Calculated properties

GGA-PBEsol predicts that NaLi2H3 [P-3m1] has a volume of 10 Å³ per atom.

PW91 gives Ta3Si5Ge8 [Pmm2] a volume of 23 Å³ per atom.

MACE-MPA-0+D3(BJ) (machine-learned potential) gives SrTiO3 [P4mm] a volume of 12 Å³ per atom. In the lab, SrTiO3 (Pm-3m) shows a volume of 11.91 Å³/atom (diffraction).

GGA-PBE gives TlGaPAs [Pmm2] (-1.5% biaxial strain in the (001) plane) a volume of 26 Å³ per atom.

r²SCAN predicts that NaLiTe [P4/nmm] has a volume of 25 Å³ per atom. As measured, NaLiTe (Pnma) has a volume of 25.07 Å³/atom (diffraction).

GGA-PBE predicts that B2 WMo [Pm-3m] has a volume of 16 Å³ per atom.

GFN1-xTB (tight binding) predicts that bcc Cu has a volume of 14 Å³ per atom. In the lab, Cu (Fm-3m) shows a volume of 11.58 Å³/atom (diffraction).

r²SCAN gives scheelite SrWO4 [I4_1/a] a volume of 15 Å³ per atom.

GGA-PBE predicts that Ni2GaGe3 [C222_1] has a volume of 15 Å³ per atom.

GGA-PBE gives ordered InP0.5As0.5 [Pmn2_1] a volume of 28 Å³ per atom.

MACE-MPA-0 (machine-learned potential) gives ordered TiGa0.25Al0.75 [Pmmm] (biaxial ε∥ = +1%, (010) plane) a volume of 16 Å³ per atom.

GGA-PBE predicts that SnS [F-43m] has a volume of 35 Å³ per atom. Experiment gives SnS (Pnma) a volume of 24.54 Å³/atom (diffraction).

EAM (force field) gives L12 Pd3Au [Pm-3m] (biaxial ε∥ = +1%, (110) plane) a volume of 15 Å³ per atom.

GGA-PBE gives Cu2Se [Pn-3m] (at 3 GPa) a volume of 23 Å³ per atom. When Cu2Se (F-43m) at ambient pressure is measured, the volume is 16.60 Å³/atom (diffraction).

GGA-PBE gives Zr2Co3Pd3 [P63/mmc] a volume of 15 Å³ per atom.

MACE-MPA-0 (machine-learned potential) predicts that Ga5AlP5As [Cm] has a volume of 21 Å³ per atom.